We ran PBEsol+U on Sr₃HfMn₂O₉ (space group #164) and found that its largest spin moment on one atom is 2.906 μB.

When CsFeO₂ (space group #227) is calculated with HSE (remark: not the ground state), the largest spin moment on one atom is 4.175 μB. Experiment gives CsFeO2 (Pbca) an ordered moment of 3.9 μB (for Fe, neutron powder diffraction).

We ran HISS on Ba₂MnS₃ (space group #62) (using the Ba₂ZnS₃ cell parameters) and found that its largest spin moment on one atom is 4.272 μB. Measurements on unstrained Ba2MnS3 (orthorhombic Pnma) find an ordered moment of 3.38 μB (single crystal, for Mn, 4 K, single-crystal neutron diffraction).

We ran optPBE-vdW on NaCrSe₂ (space group #164) (external pressure of 1.5 GPa) and found that its largest spin moment on one atom is 2.980 μB, its magnetocrystalline anisotropy (positive for an easy axis) is 0.006 meV/atom, its magnetocrystalline anisotropy per volume (positive for an easy axis) is 0.050 MJ/m³ and its orbital moment of the most magnetic element is 0.004 μB. In the lab, NaCrSe2 (R-3m) at ambient pressure shows an ordered moment of 2.36 μB (for Cr, powder neutron diffraction).

When FeSbO₄ (space group #109) (AFM, alternating (001) planes) is calculated with r²SCAN, the largest spin moment on one atom is 4.086 μB and the energy relative to the ferromagnetic start is -549.1 meV per Fe atom.

We ran PBE+U on Fe₂As₂O₇ (space group #12) and found that its largest spin moment on one atom is 3.750 μB.

We ran GGA-PBEsol on CuMnO₂ (space group #2) (-0.5% [100] uniaxial strain) and found that its largest spin moment on one atom is 3.470 μB, its energy relative to the unstrained cell is 0.199 meV/atom and its uniaxial stress, positive in tension is -0.946 GPa. Experimentally, unstrained CuMnO2 (triclinic, magnetically ordered, P-1) has an ordered moment of 3.05 μB (powder, for Mn, earlier neutron diffraction).

We ran PBEsol+U on InFeGaF₆ (space group #5) (↑↑↓↓) and found that its largest spin moment on one atom is 3.458 μB and its energy relative to the parallel start is -0.121 meV per Fe atom.

We ran r²SCAN on an ultrathin sheet of CrOCl (uniaxially strained in-plane by -1%, normal to a shortest lattice vector) and found that its largest spin moment on one atom is 2.913 μB, its energy relative to the unstrained cell is 1.418 meV/atom and its uniaxial stress, positive in tension is -2.039 N/m.

When Cu2As2O7 (space group C2/m) is calculated with r²SCAN, the largest spin moment on one atom is 0.706 μB.

We ran GGA-PBEsol on Zn₃CuO₄ (space group #215) and found that its largest spin moment on one atom is 0.547 μB and its Poisson's ratio (Hill average) is 0.423.

We ran HSE on Mg₂RuFeO₆ (space group #146) (R3 ordering, 54% unlike pairs) (remark: doubtful) and found that its largest spin moment on one atom is 4.178 μB.

When Sr3LaRuZnO8 (space group Amm2) (+1.6% biaxial strain in the (100) plane) is calculated with TM, the largest spin moment on one atom is 1.916 μB.

When AgMnInTe₃ (space group #8) (magnetic moments in a 120° spiral) is calculated with GGA-PBEsol, the largest spin moment on one atom is 4.072 μB and the energy relative to the parallel start is -65.09 meV per Mn atom.

When Ni₂V₂O₇ (space group #15) is calculated with WC (remark: not the ground state), the largest spin moment on one atom is 1.529 μB.

We ran HSE on In₂VF₆ (space group #12) (AFM, alternating (110) planes) and found that its largest spin moment on one atom is 1.026 μB.